Q: What does PBEsol give for BaInRhSn in R3m?
A: The K0 is 57 GPa.

Q: What does optB88-vdW give for CaLaCd2 in Fm-3m?
A: The volume per atom is 28.5 A^3/atom.

Q: What does WC give for O4SbV in I4_1/amd (remark: doubtful: it includes the strain energy of another functional's geometry)?
A: The E_form is -1.91 eV atom⁻¹.

Q: What does LDA give for Al5As6BiIn2 in R3m?
A: The volume per atom is 24.8 A^3/atom.

Q: What does r²SCAN give for PtTeY2 in R-3m?
A: The unit cell dimension a is 4.152 Å, the lattice parameter c is 21.79 Å, the mass density is 7.665 g/cm³ and the mean nearest-neighbor separation is 2.932 Å.

Task: estimate the r²SCAN result for GeOSc3 in Pm-3m.
Answer: DOS near EF (about ±0.2 eV) 0.892 states/eV per atom, Drude plasma energy ħω_p averaged over directions 4.653 eV and direction-averaged ρλ 9.047 10⁻¹⁶ Ω m²

Task: estimate the r²SCAN result for Ag4CaSr5Zn2 in C2/m (under 2 GPa).
Answer: longest Zn bond length in the first coordination shell 3.285 Å and (V − V0)/V0 -5.550 %

Task: estimate the PET-MAD-S 1.6 (machine-learned potential) result for Cd4MgTe5 in Imm2.
Answer: E_form -0.69 eV atom⁻¹

Task: estimate the LDA result for Ru5Ti in Cmmm (remark: doubtful: it includes the strain energy of another functional's geometry).
Answer: E_form -0.09 eV atom⁻¹

Q: What does PBEsol+DMFT give for ScTi2B4 in Immm?
A: The largest paramagnetic-state d-shell local moment at long times is 0.110 Bohr magnetons, the largest instantaneous d-shell magnetic moment is 1.561 Bohr magnetons and the quasiparticle mass enhancement 1/Z is 1.101.

Q: What does r²SCAN give for Sc2Y in R-3m?
A: The ρλ figure of merit for basal-plane transport is 12.63 10⁻¹⁶ Ω m² and the ρλ product along [001] is 13.05 10⁻¹⁶ Ω m².

Q: What does HSE06 give for MgOSr3 in Pm-3m?
A: The E_form is -1.04 eV atom⁻¹.

Task: estimate the PBEsol result for Cd5Ni4Pd2Zn in I4/mmm.
Answer: volume per atom 14.6 A^3/atom

Task: estimate the r²SCAN result for Heusler Co2FeGe in Fm-3m (+2.4% axial strain in the [110] direction).
Answer: total magnetic moment per atom 1.50 μ_B/atom
When unstrained Co2FeGe (Heusler, Fm-3m) is measured, the saturation moment per atom is 1.48 μB.

Task: estimate the SCAN+rVV10 result for Ba3Sb4Zn2 in C2/m.
Answer: volume per atom 32.9 A^3/atom

Task: estimate the EAM (force field) result for Cu5Ni in P2/m.
Answer: volume per atom 11.7 A^3/atom

Q: What does PBEsol give for Li2PbPtSr in I4mm (remark: without LO-TO splitting)?
A: The highest Γ-point phonon frequency is 359 cm^-1.

Task: estimate the MACE-MPA-0 (machine-learned potential) result for Al2O8PbSi2 in P-3.
Answer: K0 86 GPa
In experiments on Al2O8PbSi2 (monoclinic feldspar, C2/c), the bulk modulus is 76.4 GPa (single crystal, 300 K, single-crystal XRD in diamond-anvil cell).

Q: What does r²SCAN give for AlAs2Ga2InN2 in Pm (under 2 GPa)?
A: The DOS near EF (about ±0.2 eV) is 0.120 states/eV per atom.

Q: What does r²SCAN give for AlCoRu in Cmcm (-1.6% equibiaxial strain in (001))?
A: The minimum optical phonon frequency ω_min at the Γ point (imaginary modes negative) is 61.43 cm^-1.

Q: What does HISS+SOC give for MgScPt in P21/m?
A: The DOS near EF (about ±0.4 eV) is 0.425 states/eV per atom.

Q: What does HSE06+D3(BJ) give for Mo2S5SeTa in P3m1?
A: The volume per atom is 17.4 A^3/atom.

Task: estimate the AM05 result for Sr2LuAsO6 in C2/m (remark: doubtful).
Answer: directionally averaged hole effective mass (harmonic mean) 2.117 mₑ

Q: What does PBEsol give for AgAl5 in Pmmm?
A: The electron-phonon resistivity at 300 K is 5.6 μΩ cm.